Calculations on the neutral lanthanum vacancy in LaRh₃B₂ (P6/mmm) (supercell size: 36 atoms, reference: pure elements) with revPBE (remark: doubtful: it includes the strain energy of another functional's geometry) yield a defect formation energy of 2.14 eV.
With PBE+D3, we obtain for the (101̄0) face of wurtzite ZnO (P6₃mc) (film thickness 8.5 Å) an electron affinity of 4.78 eV. In experiments on it, the electron affinity is 4.6 eV ((10-10) face).
Calculations on a neutral Cu-on-In antisite in Ag3Cu2In (P-6m2) (24-atom cell) with PBEsol yield a density of states within about 0.4 eV of the Fermi level of 0.301 states/eV per atom.
With PBE, we obtain for a neutral O vacancy (6-fold site) in hexagonal La2O3 (P-3m1) (30-atom cell, La-rich) (remark: doubtful: it includes the strain energy of another functional's geometry) a defect formation energy of 0.80 eV.